First-principles data

When NiWO4 (P2/c) is measured, a = 4.599, b = 5.661, c = 4.907 Å (powder, on the paper's own axes). With PBEsol, we obtain for NiWO4 (space group P2/c) (-3% biaxial strain in the (100) plane) a lattice parameter along the a axis of 4.691 angstrom, a cell parameter along the b axis of 5.456 angstrom, a c-axis lattice parameter of 4.760 angstrom, a crystallographic density Dx of 8.355 g cm⁻³, a mean nearest-neighbour distance of 1.876 angstrom and a minimum distance from O to its nearest neighbors of 1.820 angstrom.
With r2SCAN, we obtain for hexagonal Mg2Ni (space group P6222) (at 20 GPa) a DOS near EF (about ±0.4 eV) of 0.396 states/eV per atom.